Compound	Space group	System	Functional	Remark	Result	lab value
CsErZnSe3	Cmcm	-	revPBE	-	E_f -1.39 eV per atom	-
monazite NdPO4	-	-	PBEsol	-	cell parameter a 6.378 Å; length of lattice vector b 6.963 Å; unit-cell edge length c 8.110 Å; β 126.02 deg	b = 6.956 Å (powder X-ray diffraction, on the paper's own axes)
beta-Cs2SO4	-	-	r2SCANh	the highest of several in any direction	long-wavelength LO phonon frequency ω_LO 1175 1/cm	-
gamma-AlTi	-	-	OFR2	-	polycrystalline shear modulus G 78.0 GPa; isotropic modulus of elasticity E 193 GPa; Poisson's ratio of a randomly oriented polycrystal 0.239; elastic stiffness constant C11 220 GPa; elastic stiffness constant C12 62.0 GPa; elastic stiffness constant C13 89.5 GPa	AlTi (γ, P4/mmm): shear modulus = 70.1 GPa, Young's modulus = 175 GPa, Poisson's ratio = 0.238
minium (Pb3O4)	-	-	optB86b-vdW	-	computed direct band gap 1.23 eV	-
barium manganese oxide BaMnO3	P63mc, #186	-	r²SCAN	the highest polar mode's	zone-center transverse-optic mode frequency ω_TO 612 1/cm	-
EuLi2GeS4	I-42m, #121	-	optB88-vdW	-	cell parameter a 6.532 Å; unit-cell edge length c 7.673 Å	a = 6.545, c = 7.696 Å
Sr2Si5N8	Pmn21	on the r2SCAN structure	HSE06 with spin-orbit coupling	-	computed direct band gap 4.50 eV	optical gap = 4.4 eV (approximate, reflection spectrum)
Cr2SiO4	Fddd, #70	-	optB86b-vdW	in its own antiferromagnetic order	magnetization M 0.00 μB/atom	-
beta-GaS	-	-	HSE06	-	E_f -0.75 eV per atom	formation enthalpy = -209.2 kJ/mol (hexagonal, 298 K)
perovskite NiKF3	Pm-3m, #221	-	rev-vdW-DF2	-	cell parameter a 4.013 Å	a = 4.01 Å
antiferroelectric orthorhombic NbNaO3	Pbcm, #57	on the r2SCAN structure	QSGW	-	computed energy band gap 5.31 eV	band gap = 3.4 eV (photoconductivity)
WCl4	C2/m	-	vdW-DF3-opt2	-	atomic volume 22.7 Å³/atom	-
1T-CrTe2	-	-	PBE+U	-	longitudinal sound speed 2.63 km/s; speed of sound (shear) 0.981 km/s; Debye temperature 105 K	-
intermetallic CsTi3Bi5	P6/mmm, #191	-	B3LYP	-	atomic volume 34.0 Å³/atom	-
Magnéli phase V5O9	-	-	r²SCAN	-	atomisation energy per atom 6.15 eV per atom	-
YGG (Ga5Y3O12)	-	-	optB86b-vdW	-	bulk modulus B_0 165 GPa	bulk modulus = 175 GPa (garnet, single crystal, from measured elastic constants, Brillouin scattering)
D03 Fe3Ga	Fm-3m	-	PBE0	-	magnetization M 2.25 μB/atom	-
rock-salt RbI	Fm-3m, #225	-	PBE+D3	-	atomic volume 49.1 Å³/atom	volume = 49.21 Å³/atom (diffraction)
intermetallic GdAg2	I4/mmm, #139	-	PBE+D3	-	atomic volume 21.2 Å³/atom	volume = 21.84 Å³/atom (diffraction)
calcium carbide CaC2	I4/mmm, #139	-	PBE	-	E_f 0.01 eV per atom	formation enthalpy = -62.7 kJ/mol (298 K)
stibnite (Sb2S3)	-	-	MS2	without LO-TO splitting	highest phonon wavenumber at q = 0 (without LO–TO splitting) 342 1/cm	-
cubic GaP	-	-	HSE06	-	cell parameter a 5.464 Å	a = 5.45 Å (zincblende, table headed low temperature)
SmNaP2S6	P21/c, #14	-	MS2	-	cell parameter a 11.812 Å; length of lattice vector b 7.329 Å; unit-cell edge length c 11.111 Å; β 112.60 deg	-